DFT results

nasonite (Ca4Pb6Si6O21Cl2) | DFT-HSE06 | calculated minimum direct band gap: 4.52 eV
ScHf4GaSb2 [I4/mcm, no. 140] | r²SCAN+rVV10 | atomic volume: 20 Å³ per atom
BaAgSb [P6_3/mmc, no. 194] | DFT-r2SCAN | D_calc: 6.38 g/cm^3 | energy above the convex hull of competing phases: -111 meV atom⁻¹ | cohesive energy E_c: 3.42 eV/atom
CoRh2O4 [Imma] | r²SCAN+U | formation energy: -0.9 eV/atom
WSeS [P-6m2, no. 187], carriers: electrons | a thermal average over PBEsol's bands (fitted to HSE06's, with spin-orbit coupling) | m*_cond (electrons, HSE06 bands): 0.478 m_e
CsTlNi2Mo3O12 [P2_13, no. 198] | r²SCAN+U (remark: the magnetic order is undecided) | total magnetic moment per atom: 0.0 μB/atom
Li2Ti3Pd2AuIn3 [I-4m2, no. 119] | HSEsol (remark: without LO-TO splitting) | highest phonon wavenumber at q = 0 (without LO–TO splitting): 420 1/cm
ZrTiN2 [I4_1/amd, no. 141] | DFT-r2SCAN | K_0: 272 GPa
FeAl(BO3)2 [R32, no. 155] | Boltzmann equation in r²SCAN+U (remark: without scattering by spins) | κ_L,max/κ_L,min at 300 K from the r²SCAN+U phonon BTE: 1.04 | lattice thermal conductivity along the least conductive direction at 300 K (BTE, r2SCAN+U): 15.69 W/(m·K) | r2SCAN+U BTE lattice thermal conductivity κ_lat at 300 K, averaged over x, y and z: 16.15 W/(m·K) | average κ_lat (r2SCAN+U, 300 K, grain size 20 nm): 5.6 W/(m·K)
Ag2InAlTe4 (010) [Pmn2_1, no. 31] | DFT-r2SCAN | surface energy per unit area: 0.1 J/m^2
Ni14BeGe5 (101) [P4/nmm, no. 129], spin polarization neglected | DFT-r2SCAN | surface energy per unit area: 2.0 J/m^2
Cs2Hg2ZnTe4 [Ibam, no. 72] | DFT-HSE06 | calculated E_g: 1.9 eV
CaPdSi3 [I4mm, no. 107] | DFT-r2SCAN | D_calc: 4.36 g/cm^3 | energy above the convex hull of competing phases: 45 meV atom⁻¹ | cohesive energy E_c: 4.56 eV/atom | electronic DOS g(E_F): 0.29 per eV per atom
Ca3SbBO3 [P6_3/mmc, no. 194] | Boltzmann equation in r²SCAN | relative coherence contribution to the lattice thermal conductivity at 300 K (BTE, r2SCAN): 9.61 % | max/min LTC anisotropy at 300 K (DFT-r2SCAN + BTE): 1.17 | smallest principal value of the lattice thermal conductivity tensor at 300 K from the Boltzmann transport equation with r²SCAN: 2.59 W/(m·K) | average phonon broadening relative to mode frequency at 300 K from the BTE with the r2SCAN functional: 4.49 % | r²SCAN-calculated mean κ_ph at 300 K: 2.7 W/(m·K)
CaAlO(BO3) [Cccm, no. 66] | DFT-r2SCAN | D_calc: 2.59 g/cm^3 | energy above the convex hull of competing phases: 12 meV atom⁻¹ | cohesive energy E_c: 6.46 eV/atom
PdTa2O6 [Immm] | r²SCAN+rVV10 | atomic volume: 12 Å³ per atom
Re2AlB2 [Cmmm, no. 65] | r²SCAN+rVV10 | D_calc: 13.30 g/cm^3 | energy above the convex hull of competing phases: 164 meV atom⁻¹ | cohesive energy E_c: 6.72 eV/atom | electronic DOS g(E_F): 0.26 per eV per atom
Ge2TeI2 [R-3m, no. 166] | HSE06+D3 | calculated minimum direct band gap: 1.52 eV | D_calc: 5.75 g/cm^3 | energy above the convex hull of competing phases: 27 meV atom⁻¹
ZnFeSe2 [R3m, no. 160] | HSEsol | calculated minimum direct band gap: 2.70 eV | calculated band gap with SOC: 2.53 eV | D_calc: 5.11 g/cm^3 | energy above the convex hull of competing phases: -17 meV atom⁻¹
Na2AuSb [Cmcm] | DFT-HSE06 | calculated E_g: 0.7 eV
MoAl2As2S2 [R3m] | DFT-HSE06 | calculated minimum direct band gap: 1.29 eV
Ca3Sc2Ge3O12 [Ia-3d] | DFT-r2SCAN | atomic volume: 12 Å³ per atom [experiment: volume 12.24 Å³/atom (diffraction)]
Cs2PbSbF [R3m, no. 160] | r²SCAN+rVV10 | calculated E_g: 0.7 eV
Lu6WO12 [R-3, no. 148] | DFT-HSE06 | calculated minimum direct band gap: 4.59 eV | calculated band gap with SOC: 4.40 eV | D_calc: 9.68 g/cm^3 | energy above the convex hull of competing phases: -8 meV atom⁻¹
LaAgTi2O6 (10-14) [R32, no. 155] | DFT-r2SCAN | surface energy per unit area: 1.0 J/m^2
MnGe4Te2 [P-3m1, no. 164] | r²SCAN+rVV10 | maximum local magnetic moment: 4.27 Bohr magnetons | saturation magnetisation μ_0M_s: 0.00 T | absolute DOS spin polarization at E_F: 0.00 % | energy gain of the FM state over the most stable alternative spin configuration: -20 meV per magnetic atom
CoMn2N3 [P-3m1], (10-12) surface | DFT-r2SCAN | WF: 4.0 eV
Li3Zr2TiRh3Sn2Ge [Imm2, no. 44], start: r²SCAN | GW (G0W0@r²SCAN) | calculated E_g: 1.6 eV
Hf4Ta5C6 [Cm, no. 8] | DFT-PBEsol | D_calc: 14.10 g/cm^3 | energy above the convex hull of competing phases: 13 meV atom⁻¹ | electronic DOS g(E_F): 0.21 per eV per atom
KInSiTe4 [I222, no. 23], temperature: 900, bands: hse06, carriers: electrons, doping: 19 | perturbation theory (r²SCAN) | high-frequency dielectric constant used as input to AMSET: 5.9
RbPrCdSe3 [Cmcm, no. 63] | DFT-HSE06 (remark: 4f levels left out) | calculated E_g: 2.9 eV
BaPt2B2 [I4/mmm, no. 139] | DFT-PBEsol | K_0: 106 GPa